Computed values

| crystal | space group | system | method | remark | result | experiment |
|---|---|---|---|---|---|---|
| BeS2Zn | Pmn2_1, No. 31 | - | PET-MAD-S 1.6 (machine-learned potential) | - | volume 16.9 Å³/atom | - |
| CuLaSe2 | C2/m, No. 12 | - | r2SCAN | - | formation energy -1.50 eV/atom | - |
| ordered In0.5Al0.5P | P-4m2, No. 115 | - | PBEsol | - | calculated smallest direct gap 1.329 eV | In0.5Al0.5P (alloy, F-43m): smallest direct gap = 2.61 eV (film, 6e+17 carriers per cm³, p-type cladding layer in laser structure, photoreflectance) |
| KLi2SbSe3S | Cm | - | r2SCAN | - | density 3.452 g/cm³; mean distance to the nearest neighbour 2.554 Å; lattice constant a 8.781 Å; lattice constant b 9.898 Å; lattice constant c 6.530 Å; β of the conventional cell 131.2 ° | - |
| SrCu2Te2 | I4/mmm | -2.4% uniaxial strain along [100] | PET-MAD-S 1.6+D3(BJ) (machine-learned potential) | - | lowest optical phonon at the zone centre (negative if imaginary) 56.22 cm⁻¹ | - |
| Al2As2GaSb | I-4m2, No. 119 | at 6 GPa | r2SCAN | without LO-TO splitting | highest zone-center phonon frequency 402 cm-1 | - |
| yttrium oxyorthogermanate (Y2GeO5) | Cmc2_1, No. 36 | - | SCAN0 | - | calculated band gap 4.83 eV | - |
| Br6HgInRb | P312, No. 149 | on the lattice of CsHgInBr6 | HSE06 | doubtful: a control may not isolate what it is meant to, or may not be quite as described | calculated smallest direct gap 3.301 eV | - |
| W2Mo2SSe7 | P3m1 | - | PBEsol+DMFT | - | largest lasting moment of a d shell in the paramagnet 0.044 μB; largest instantaneous moment of a d shell 1.753 μB | - |
| BrTeY | Pmmn, No. 59 | +2% biaxial strain in the (001) plane | r2SCAN+D3(BJ) | without LO-TO splitting | highest zone-center phonon frequency 193 cm-1 | - |
| cinnabar-type cadmium(II) telluride | - | +1% uniaxial strain along [1-100] | r2SCAN | without LO-TO splitting | highest zone-center phonon frequency 160 cm-1 | unstrained CdTe (F-43m): highest zone-centre phonon = 141 cm⁻¹ (Raman scattering) |
| AgCdGeNaSe4 | I-4, No. 82 | - | HSE06 | - | calculated smallest direct gap 1.837 eV | - |
| Au2Ba2Zn | Immm, No. 71 | - | PBEsol | - | lowest optical phonon at the zone centre (negative if imaginary) 48.88 cm⁻¹; electron-phonon coupling constant λ 0.391; electrons' mean free path at 300 K 6.109 nm | - |
| Ga4P2AsSb | P3m1 | - | MACE-MPA-0 (machine-learned potential) | without LO-TO splitting | highest zone-center phonon frequency 352 cm-1 | - |
| barium metasilicate (BaSiO3) | Pm-3m, No. 221 | on the lattice of SrSiO3 | optPBE-vdW | - | calculated smallest direct gap 2.511 eV | - |
| AsBi3Se6 | R3m, No. 160 | - | GW (G₀W₀@HSE06) | - | calculated band gap 0.43 eV | - |
| AgAlS4Zn2 | I-42m, No. 121 | on the lattice of NaZn2AlS4 | vdW-DF-cx | - | calculated smallest direct gap 1.829 eV | - |
| MgPd3 | I4/mmm, No. 139 | - | LDA | - | volume 14.5 Å³/atom | - |
| B2 RhY | Pm-3m | - | SCAN | - | volume 19.8 Å³/atom | volume = 19.77 Å³/atom (diffraction) |
| Be2CdSe2Te4Zn3 | C2, No. 5 | +2% uniaxial strain along [100], other dimensions held | r2SCAN | - | calculated band gap 1.74 eV | - |
| Mo4S3Se3Te2 | P3m1, No. 156 | - | rVV10 | without LO-TO splitting | highest zone-center phonon frequency 354 cm-1 | - |
| TaNb2N3 | R32 | - | PBEsol | - | shear modulus (Hill average) 237.4 GPa; Young's modulus (Hill average) 579.8 GPa; elastic constant C11 625.8 GPa; elastic constant C12 220.6 GPa; elastic constant C13 152.5 GPa; elastic constant C33 826.1 GPa | - |
| Al2Ge4O11 | P-1, No. 2 | - | HSE06+D3(BJ) | - | mean electron effective mass 0.44 m_e | - |
| FeKLu2S6 | R-3, No. 148 | - | HSE06 | - | calculated band gap 0.00 eV | - |
| tantalum disulphide (TaS2) | R-3m, No. 166 | -2.4% uniaxial strain along [1-100], other dimensions held | rVV10 | - | density of states within about 0.2 eV of the Fermi level 0.510 states/eV per atom; mean Fermi velocity 5.167 10⁵ m/s; energy relative to the unstrained cell 5.853 meV/atom; uniaxial stress, positive in tension -3.974 GPa | - |
| BrCs2Hg | Cmcm, No. 63 | - | PBEsol | - | shear modulus (Hill average) 3.91 GPa; Young's modulus (Hill average) 10.12 GPa; Poisson's ratio (Hill average) 0.295; longitudinal speed of sound in a polycrystal 1.699 km/s; transverse speed of sound in a polycrystal 0.915 km/s; elastic Debye temperature 83.33 K | - |
| BiCd2Li4Mg2Sb3 | Fmm2, No. 42 | - | PBEsol | - | mean electron effective mass 0.06 m_e | - |
| Au2F8LiNa | C2/m, No. 12 | - | PBE0 | - | lowest optical phonon at the zone centre (negative if imaginary) -77.00 cm⁻¹ | - |
| NiTi | P21/m | +2.4% shear strain between [100] and [010] | HSE06 | - | lowest optical phonon at the zone centre (negative if imaginary) 162.3 cm⁻¹ | - |
| AuCdCsSe2 | Cmme, No. 67 | +0.75% biaxial strain in the (001) plane | r2SCAN | - | longest distance from Cd to its first shell of neighbours 2.708 Å; strain normal to the (001) plane -0.777 % | - |
| AlIn2N4Sc | I4/mmm, No. 139 | at 8 GPa | r2SCAN+D3(BJ)-ATM+SOC | - | volume 10.9 Å³/atom | - |
| Ga2S3 | Imm2 | - | PBEsol+D3 | - | calculated band gap 1.31 eV | Ga2S3 (Cc): band gap = 3.2 eV |